Calculated properties

GGA-PBEsol run on GaIrFeHf (space group F4̄3m, cubic) (remark: without LO-TO splitting) finished: top zone-centre optical mode = 224 1/cm
DFT-LDA run on Cl (space group P21/c), at 4.5 GPa (remark: without LO-TO splitting) finished: top zone-centre optical mode = 426 1/cm; vs lab value: Cl (Cmce) at ambient pressure: highest zone-centre phonon = 539 cm⁻¹ (Raman spectroscopy)